chalcopyrite copper aluminum selenide [I-42d] by PBE+D3(BJ) => atomic volume 21.5 Å³/atom; vs measured: volume 21.54 Å³/atom (diffraction)
monoclinic Pt2Ni2GeSi3 [Pm], +1% (010) biaxial strain by DFT-PBE => atomic volume 14.3 Å³/atom